Simulation summary

According to r2SCAN+rVV10, Cl7 Cs1 Dy2 (space group Pnma) has a formation energy of -2.70 eV per atom.
At the r2SCAN level, Ba3 Cd2 Sb4 (space group C2/m) shows a formation energy of -0.97 eV per atom.
According to PBEsol, Sr2La2O5 (space group Cmce) has a formation energy of -3.12 eV per atom.
According to r2SCAN, Co1 Ni7 (space group Fm-3m) has a formation energy of 0.00 eV per atom.
At the PBEsol level, Al4 Ni1 Y1 (space group Cmcm) shows a formation energy of -0.57 eV per atom. Experiment gives it a formation enthalpy of -327 kJ/mol (high-temperature direct synthesis calorimetry).
According to r2SCAN, Ag1 N2 P1 (space group I-42d) has a formation energy of -0.17 eV per atom.
According to r2SCAN, Co1 Ga2 Y1 (space group Cmcm) has a formation energy of -0.51 eV per atom.
According to r2SCAN+rVV10, La3 S6 Y1 (space group R-3) has a formation energy of -2.46 eV per atom.
At the r2SCAN+U level, KBaCd2V3O11 (space group P21/c) shows a formation energy of -2.38 eV per atom.
At the r2SCAN level, Co1 Se8 Ti4 (space group C2/m) shows a formation energy of -1.20 eV per atom.
At the r2SCAN level, Mg1 Pt2 Zn4 (space group P4_2/mnm) shows a formation energy of -0.46 eV per atom.
At the r2SCAN+rVV10 level, In2Sb2C4N2H16Se7 (space group C2/c) shows a formation energy of -0.31 eV per atom.
According to r2SCAN+rVV10, As2 Ga4 Ge1 Te1 (space group I-42m) has a formation energy of -0.32 eV per atom.
According to r2SCAN, Mn3 Ni1 P2 (space group P-62m) has a formation energy of -0.59 eV per atom.
At the r2SCAN level, B3 F2 Li1 Nd6 O13 (space group C2/c) shows a formation energy of -3.45 eV per atom.
According to r2SCAN, orthorhombic copper germanium selenide has a formation energy of -0.29 eV per atom. Experiment gives Cu2GeSe3 (Imm2) a formation enthalpy of -174.5 kJ/mol (298 K, EMF).
According to r2SCAN, magnesium hydroxide fluoride (Mg(OH)F) (space group Pnma) has a formation energy of -2.62 eV per atom.
At the r2SCAN+U+rVV10 level, ZnTiF6 (space group R-3) shows a formation energy of -3.26 eV per atom.
According to r2SCAN+rVV10, Er3 Pr2 Se6 (space group C2/m) has a formation energy of -2.14 eV per atom.
At the HSEsol level, B36 C1 Ge9 Mg3 (space group R3m) shows a formation energy of -0.09 eV per atom.
According to r2SCAN, kappa-gallium sesquioxide (space group Pna2_1) has a formation energy of -2.07 eV per atom. Experiment gives Ga2O3 (C2/m) a formation enthalpy of -1089 kJ/mol (298 K, Kubaschewski thermochemical tables).
At the r2SCAN level, Cd1 Na3 Sr3 (space group Imm2) shows a formation energy of -0.03 eV per atom.
According to r2SCAN+rVV10, HfTi4Te10 (space group P-3m1) has a formation energy of -0.85 eV per atom.
At the r2SCAN+U level, As1 Ni1 O3 (space group P1) shows a formation energy of -1.34 eV per atom.